Simulation summary

rock-salt SrTe (space group Fm-3m), +2.4% biaxial strain in the (110) plane / DFT (LDA) (remark: doubtful) / conduction-band effective mass: 0.30 m₀
zinc-blende ZnSe (space group F-43m) / WC / conduction-band effective mass: 0.09 m₀ [expt.: electron mass = 0.14 m_e (zincblende, 300 K)]
CuAu-ordered GaAlN2 (space group P-4m2) / DFT-r2SCAN / conduction-band effective mass: 0.26 m₀
CdGeN2 (space group R-3m) / DFT-PBEsol / conduction-band effective mass: 0.11 m₀
Sc2AlN3 (space group I4/mmm), +4.5% uniaxial strain along [001] / TASK / conduction-band effective mass: 0.27 m₀
sphalerite-type CdTe, +3.6% biaxial strain in the (001) plane / DFT-r2SCAN / conduction-band effective mass: 0.08 m₀ [expt.: unstrained CdTe (zincblende, F-43m): electron mass = 0.11 m_e (300 K)]
sodium tantalum nitride (NaTaN2) (space group R-3m), -2.4% biaxial strain in the (11-20) plane, other dimensions held / rev-vdW-DF2 (remark: doubtful) / conduction-band effective mass: 0.58 m₀
Ca4SO3 (space group Pm-3m) / revPBE+D3(BJ) / conduction-band effective mass: 0.51 m₀
rock-salt MgS, -1% biaxial strain in the (001) plane / RPBE / conduction-band effective mass: 0.35 m₀
B3 BeTe, -1% uniaxial strain along [111] / DFT-PBEsol / conduction-band effective mass: 0.34 m₀
c-BAs, -1.5% biaxial strain in the (001) plane / PBE+D4 / conduction-band effective mass: 0.29 m₀
zinc-blende ZnS, +0.8% biaxial strain in the (001) plane / DFT (LDA) / conduction-band effective mass: 0.16 m₀ [expt.: unstrained ZnS (cubic, F-43m): electron mass = 0.34 m_e]
lanthanum gallium oxide (LaGaO3) (space group R-3c), on the lattice of LaAlO3 / DFT-PBEsol / conduction-band effective mass: 1.55 m₀
wurtzite ZnO / DFT-r2SCAN / conduction-band effective mass: 0.19 m₀ [expt.: electron mass = 0.3 m_e]
GaBPSb (space group P3m1) / DFT-PBEsol / conduction-band effective mass: 0.37 m₀
sodium mercury oxide (Na2HgO2) (space group I4/mmm), -3% biaxial strain in the (001) plane / PBE+D3 / conduction-band effective mass: 0.52 m₀